According to r2SCAN meta-GGA, HfZr₃Pd intermetallic (space group I4mm) has an average volume per atom of 21.1 Å³/atom.
At the r²SCAN+rVV10 level, lead zirconium oxide (Pb₂ZrO₅) (space group P2₁/c) shows an average volume per atom of 14.3 Å³/atom.
According to r2SCAN meta-GGA, zinc zirconate (space group Pc) has an average volume per atom of 11.6 Å³/atom.
At the r2SCAN meta-GGA level, thallium indium tantalum sulfide (Tl₂InTaS₅) (space group C2/m) shows an average volume per atom of 25.8 Å³/atom.
According to r²SCAN+rVV10, tin molybdenum oxide (SnMoO₅) (space group P1̄) has an average volume per atom of 11.7 Å³/atom.
At the r2SCAN meta-GGA level, HfMo2Mn (space group P4/nmm) shows an average volume per atom of 16.8 Å³/atom.
According to r²SCAN+rVV10, molybdenum monosulfide (space group C2/m) has an average volume per atom of 17.5 Å³/atom.
According to r²SCAN+rVV10, tantalum selenide (TaSe) (space group R3̄m) has an average volume per atom of 21.0 Å³/atom.
At the r²SCAN+rVV10 level, GdIBr (space group R3m) shows an average volume per atom of 33.1 Å³/atom.
At the r2SCAN meta-GGA level, strontium cadmium aluminum fluoride (SrCdAlF₇) (space group P2₁2₁2) shows an average volume per atom of 12.5 Å³/atom.
According to r2SCAN meta-GGA, strontium molybdenum oxide (SrMo₂O₇) (space group P1) has an average volume per atom of 14.5 Å³/atom.
According to r2SCAN meta-GGA, scandium titanium vanadium nitride (ScTiVN₃) (space group P3m1) has an average volume per atom of 9.9 Å³/atom.
At the r2SCAN meta-GGA level, scandium tungsten nitride (Sc₃WN₅) (space group R3̄m) shows an average volume per atom of 12.0 Å³/atom.
At the r2SCAN meta-GGA level, TiTa7Fe4Ir6Sn8 (space group R3m) shows an average volume per atom of 18.2 Å³/atom.
Measurements on ZnO (P63mc) find a volume of 11.90 Å³/atom (298 K, diffraction). According to r2SCAN meta-GGA, ZnO (space group P6222) has an average volume per atom of 10.6 Å³/atom.
At the r2SCAN meta-GGA level, GaSiO₂(BO₃) (space group P2₁) shows an average volume per atom of 10.0 Å³/atom.
According to r2SCAN meta-GGA, ZrSi₂N₄ (space group P6₁) has an average volume per atom of 12.0 Å³/atom.
In the lab, PdTe2 (P-3m1) shows a volume of 23.90 Å³/atom (113 K, diffraction). At the r2SCAN meta-GGA level, palladium ditelluride (space group P3̄m1) shows an average volume per atom of 25.1 Å³/atom.
At the r²SCAN+rVV10 level, Ag2ZnSnS3 (space group Pm) shows an average volume per atom of 20.4 Å³/atom.
According to r2SCAN meta-GGA, platinum germanide (Pt₄Ge₅) (space group Pnma) has an average volume per atom of 17.2 Å³/atom.
According to r2SCAN meta-GGA, platinum carbide (Pt₃C) (space group C2/m) (nonmagnetic calculation) has an average volume per atom of 14.2 Å³/atom.
According to r2SCAN meta-GGA, Mg₃In₂Si₃O₁₂ (space group Ia3̄d) has an average volume per atom of 10.7 Å³/atom.
At the r2SCAN meta-GGA level, scandium osmium oxide (ScOsO₄) (space group P2/c) shows an average volume per atom of 11.4 Å³/atom.
At the r2SCAN meta-GGA level, Ba₄Mn₂ScSbO₁₀F (space group I4₁md) shows an average volume per atom of 14.4 Å³/atom.
According to HSE06 hybrid DFT, cubic nickel rhodite has an average volume per atom of 10.9 Å³/atom.
According to r2SCAN meta-GGA, scandium molybdenum nitride (Sc₂MoN₃) (space group P6₃/mmc) has an average volume per atom of 10.7 Å³/atom.
According to r2SCAN meta-GGA, Mn₂Ga₃ intermetallic (space group P4/m) has an average volume per atom of 14.4 Å³/atom.
At the r2SCAN meta-GGA level, Li₄CuTiSi₂O₉ (space group P4mm) shows an average volume per atom of 10.6 Å³/atom.
At the r²SCAN+rVV10 level, ZnRh2SiS6 (space group Cm) shows an average volume per atom of 17.5 Å³/atom.
At the r2SCAN meta-GGA level, Y₃VPd₁₂ intermetallic (space group Im3̄m) shows an average volume per atom of 16.5 Å³/atom.
According to r2SCAN meta-GGA, Ge3WN6 (space group P3m1) has an average volume per atom of 11.8 Å³/atom.
According to r²SCAN+rVV10, palladium indium arsenide (Pd₃InAs₃) (space group P6₃/mmc) has an average volume per atom of 18.8 Å³/atom.